CeIr5 (P6/mmm): theory against experiment

Lattice constant a: calculated: DFT-r2SCAN 5.261 Å | experiment: 5.282 Å (diffraction)